DFT results

* Lu2O3 [Ia-3]: DFT-r2SCAN incompressibility 155 GPa [expt.: bulk modulus 139.74 GPa (Mn2O3 type, polycrystal, 293 K, adiabatic, 96% dense, resonance)]
* chromium aluminium carbide MAX phase [P6$_{3}$/mmc, hexagonal]: BLYP incompressibility 154 GPa [expt.: bulk modulus 138 GPa (polycrystal, ultrasonic speeds of sound)]
* fluorite europous fluoride: DFT-r2SCAN incompressibility 77 GPa [expt.: bulk modulus 64.4 GPa (fluorite, 300 K, adiabatic, ultrasonic pulse)]
* terbium tetraboride [P4/mbm, tetragonal]: BEEF-vdW incompressibility 182 GPa [expt.: bulk modulus 176.1 GPa (powder, 295 K, diamond-cell XRD to 10 GPa)]
* zircon-type lutetium(III) phosphate: DFT-PBEsol incompressibility 157 GPa [expt.: bulk modulus 184 GPa (powder, high-pressure X-ray diffraction)]
* orthorhombic BeSiN2 [Pna21]: AM05 incompressibility 227 GPa
* alpha-trimagnesium dibismuthide [P$\bar{3}$m1, trigonal]: DFT-HSE06 incompressibility 41 GPa [expt.: bulk modulus 37 GPa (trigonal CaAl2Si2-type, 300 K, equation of state fit to powder XRD)]
* rubidium tetrachlorocuprate(II) [Cmce, orthorhombic]: HSE06, Reuss's bound, as under hydrostatic pressure incompressibility 12 GPa
* gadolinium gallium garnet (GGG): r2SCAN+rVV10 incompressibility 179 GPa [expt.: bulk modulus 171.9 GPa (garnet, single crystal, 298 K, Hill average of single-crystal constants, adiabatic, ultrasonic pulse)]
* alpha-caesium chloride: optB86b-vdW incompressibility 20 GPa [expt.: bulk modulus 18.22 GPa (CsCl type, single crystal, 286 K, adiabatic, ultrasonic pulse)]
* diopside (calcium magnesium disilicate) [C2/c, monoclinic]: PBE+D3 incompressibility 110 GPa [expt.: bulk modulus 113 GPa (clinopyroxene, 298 K, adiabatic)]
* aluminium tungstate [Pbcn, orthorhombic]: DFT (LDA) incompressibility 47 GPa
* scheelite-type barium molybdate(VI): optB88-vdW, under hydrostatic pressure incompressibility 64 GPa [expt.: bulk modulus 56 GPa (scheelite, high-pressure synchrotron powder X-ray diffraction)]
* PdCrO2 [R-3m]: BLYP incompressibility 154 GPa
* indium monoantimonide: LAK incompressibility 37 GPa [expt.: bulk modulus 46.7 GPa]
* γ-Ge3N4 [Fd-3m]: rVV10 incompressibility 196 GPa [expt.: bulk modulus 295 GPa (powder, high-pressure equation of state)]